r2SCAN+D3(BJ) gives Sn5MgO6 [P4mm] an atomic volume of 17.3 Å3/atom.
PBE0@PBE predicts that NaLaHf2O6 [P4/mmm] has a calculated bandgap of 6.03 eV.
PET-OMat-S (machine-learned potential) gives MnFeCo3Ni3 [P4mm] a wavenumber of the lowest-lying optical phonon at the Brillouin zone centre (negative if imaginary) of 148.4 cm⁻¹.
r2SCAN meta-GGA gives WSi3C4 [P3m1] (+1.5% biaxial strain in the (0001) plane) an electronic DOS in a window of about ±0.4 eV centered on the Fermi energy of 0.176 states/eV per atom, an E_strained − E_unstrained of 8.022 meV per atom and a direction-averaged in-plane stress σip (positive for tension) of 7.615 GPa.
MACE-MPA-0 (machine-learned potential) predicts that ZrW4Ti3Si8 [Pm] (remark: doubtful: it relaxed to a cell whose proportions differ from the given one's by over 8%; without LO-TO splitting) has a highest phonon wavenumber at q = 0 (without LO–TO splitting) of 416 cm⁻¹.
GGA-PBEsol predicts that KCd4P3 [R-3m, no. 166] (-1.5% (0001) biaxial strain) has a unit cell dimension a of 4.263 Å, a lattice constant c of 35.52 Å, a ρ of 5.183 g/cm3, an avg. NN distance rNN of 2.655 Å, a smallest first-neighbour distance of cadmium of 2.518 Å and a longest Cd bond length in the first coordination shell of 2.711 Å. Experiment gives unstrained KCd4P3 (R-3m) a = 4.353, c = 35.381 Å (200 K, diffraction).
r2SCAN+rVV10 gives GeBi3SbTe7 [P3m1] a directionally averaged hole effective mass (harmonic mean) of 0.087 m₀.
rev-vdW-DF2 predicts that a 2D sheet of ordered GeS0.75Se0.25 has an avg. NN distance rNN of 2.453 Å, a thickness t measured between outermost atomic centres of 7.815 Å, a unit cell dimension a of 3.748 Å, a lattice constant b of 4.314 Å and a mean radius of the first coordination shell around the germanium site of 2.591 Å.
GGA-PBE gives a 2D sheet of NbWTe3S (lattice fixed to that of NbWSe3S) an electronic DOS in a window of about ±0.2 eV centered on the Fermi energy of 0.967 states/eV per atom.
GGA-PBEsol gives high-temperature clinoenstatite (MgSiO3) [C2/c] (+1% uniaxial strain along [010]) a longest Mg bond length in the first coordination shell of 2.306 Å and a mean lateral strain ε_lat of -0.262 %.
WC predicts that Pb5HgS6 [P-6m2, no. 187] (remark: doubtful: it includes the strain energy of another functional's geometry) has a formation energy from the elements of -0.36 eV/atom.
GGA-PBEsol gives Nb2AsP [Imm2] an atomic volume of 16.3 Å3/atom.
SCAN predicts that Mo3Zr2N5 [R-3m, no. 166] has an electronic DOS in a window of about ±0.2 eV centered on the Fermi energy of 0.497 states/eV per atom.
GGA-PBEsol predicts that Al2SiO5 [C2/c, no. 15] has a total-energy difference E − E_P-1 of 52.01 meV per atom.
GGA-PBE predicts that Ag2CaO2 [C2/c, no. 15] (lattice fixed to that of Ag2PbO2) has a calculated direct band gap of 1.326 eV.
DFT-LDA gives MnFeCo4Ni2 [P3m1] (-1% biaxial strain in the (0001) plane) a net magnetic moment μ of 0.96 μB/atom.
HSE06@PBE predicts that ordered Ge0.5Si2.5N4 [Pm, no. 6] ([010] axis strained by +2%, remaining dimensions unchanged) has a calculated direct band gap of 5.568 eV.
GGA-PBE gives a 2D sheet of TaMoS4 (in-plane εxx = εyy = +1.5%) a work function Φ of 6.00 eV.
GGA-PBEsol predicts that Hf2ZrNbO8 [C222, no. 21] has an atomic volume of 13.7 Å3/atom.
GFN1-xTB (tight binding) predicts that a 2D sheet of niobium(IV) selenide (NbSe2) has an electronic DOS in a window of about ±0.2 eV centered on the Fermi energy of 1.600 states/eV per atom.
GGA-PBEsol predicts that a 2D sheet of CdGeI4 (remark: without LO-TO splitting) has a highest phonon wavenumber at q = 0 (without LO–TO splitting) of 178 cm⁻¹.
RPBE predicts that rock-salt rubidium iodide [Fm-3m, no. 225] (remark: doubtful: the differences between the cells may be largely numerical noise or rounding) has a me* of 0.36 m₀. Measurements on it find an electron mass of 0.72 m_e (polaron mass, cyclotron resonance).
HSE06@PBE predicts that a 2D sheet of SnPtSe2S2 (in-plane εxx = εyy = +1.5%) has an ionization potential of 6.05 eV.
PBE0@PBE predicts that lutetium orthotantalate (LuTaO4) [P-4m2, no. 115] (at a pressure of 4 GPa) has a calculated bandgap of 5.22 eV.
DFT-LDA gives niobium oxydiiodide (NbOI2) [C2, no. 5] (under uniaxial strain of -2% in the [001] direction) (remark: doubtful) an E_strained − E_unstrained of 3.184 meV per atom and an applied uniaxial stress (σ > 0 for tension) of -2.006 GPa.
rVV10 gives ordered Sc0.75Al0.25N [I4/mmm, no. 139] a calculated bandgap of 0.41 eV.
GGA-PBEsol gives Li2ScNbRh4 [R-3m, no. 166] (remark: doubtful: it includes the strain energy of another functional's geometry) a formation energy from the elements of -0.50 eV/atom.
rev-vdW-DF2 predicts that GeSiCSn [Pmm2, no. 25] (at a pressure of 12 GPa) has an electronic DOS in a window of about ±0.2 eV centered on the Fermi energy of 0.235 states/eV per atom and a Fermi-surface average of vF of 9.129 10⁵ m/s.
GGA-PBEsol predicts that K2O6IBr [Cm, no. 8] has an atomic volume of 16.9 Å3/atom.
PET-OMat-S (machine-learned potential) gives CSi11 [C2, no. 5] an atomic volume of 18.3 Å3/atom.
DFT-LDA gives Ag2GeS3 [Cmc21, no. 36] a calculated bandgap of 0.38 eV. As measured, it has an optical gap of 2.04 eV (extrapolated as for an indirect gap, at an unstated temperature, by diffuse reflectance, on a polycrystalline sample).
PBE0 predicts that MgMnTe2 [P3m1] (remark: not the ground state) has a calculated bandgap of 3.10 eV.